Simulation summary

| Crystal | Symmetry | Case | Method | Remark | Calculated E_g [eV] | expt. |
|---|---|---|---|---|---|---|
| PbCsI2Br | Pmmm | relaxed from Pmmm | HSE06@PBE | - | 2.81 | - |
| HfAl2SnO6 | P4/mmm | at a pressure of 6 GPa | GW (G₀W₀@PBEsol) | - | 2.76 | - |
| Sb2Se2Te | R-3m | (0001)-plane biaxial strain: -1% | HSE06 | - | 0.42 | - |
| NiAg3 | P4/mmm | - | LAK | - | 0.00 | - |
| delafossite PdCoO2 | R-3m | -1.5% uniaxial strain along [1-100] | PBE | - | 0.00 | unstrained PdCoO2 (delafossite, R-3m): band gap 0 eV (metallic, no gap) |
| rutile TiO2 | P42/mnm | +0.75% biaxial strain in the (001) plane | GFN1-xTB (tight binding) | - | 1.51 | unstrained TiO2 (rutile, P42/mnm): band gap 3.0 eV (direct) |
| Sr2MgB2O6 | C2/m | +1.5% biaxial strain in the (010) plane | HSE06 | - | 6.14 | unstrained Sr2MgB2O6 (C2/m): optical gap 7.21 eV (single crystal, UV cut-off edge in transmission) |
| Al3YO6 | R3 | - | HSE06@PBE | - | 6.72 | - |
| AuK2F5 | Cmcm | - | HSE06@PBE | - | 2.75 | - |
| Mo2S3Se | P3m1 | - | PBE+D3(BJ) | - | 0.70 | Mo2S3Se (alloy, P63/mmc): optical gap 1.79 eV (1 layer, photoluminescence) |
| HgGeSe2 | Pmn21 | (001)-plane biaxial strain: +2.4%, cell clamped out of plane | SCAN | doubtful: it relaxed to a cell whose proportions differ from the given one's by over 8% | 0.63 | - |
| B2 AlIr | Pm-3m | at a pressure of 8 GPa | optB88-vdW | - | 0.00 | - |
| TiZrSr2O6 | Amm2 | - | HSE06 | - | 3.81 | - |
| Ca2PH | P-6m2 | at a pressure of 6 GPa | TPSS | - | 1.47 | - |
| PbGeSSe | Pmc21 | - | GLLB-SC | - | 1.53 | - |
| kalsilite (AlKSiO4) | P63 | - | LDA | - | 4.43 | - |
| MoWSe4 | P-6m2 | (0001)-plane biaxial strain: -2.4% | HSE06@PBE | doubtful: the step to a band edge, which was taken from another method's bands, may not hold here | 1.40 | Mo0.5W0.5Se2 (monolayer, P63/mmc): optical gap 1.63 eV (monolayer, 12 K, photoluminescence) |
| vacancy-ordered double perovskite Cs2SnCl6 | Fm-3m | - | AM05 | - | 2.84 | optical gap 4.53 eV (powder, diffuse reflectance) |
| BiGa3Tl3Li | P4mm | shear strain of +2.4% between the [110] and [001] directions | PBEsol | - | 0.00 | - |
| MoW3S8 | Imm2 | - | PBEsol | - | 0.79 | Mo0.25W0.75S2 (alloy, P63/mmc): band gap 2.27 eV (1 layer, 300 K, scanning tunnelling spectroscopy) |
| GaInAg2S4 | I-4 | - | PBEsol | - | 0.58 | - |
| WMoO4 | Cm | at 4.5 GPa | GW (G₀W₀@PBE) | - | 1.46 | - |
| InGa2N3 | P-3m1 | - | WC | doubtful: the gap is so narrow that the bands may be crossed or inverted | 0.12 | - |
| Pb2LiO6I | Fm-3m | (111)-plane biaxial strain: +3% | PBE | - | 2.20 | - |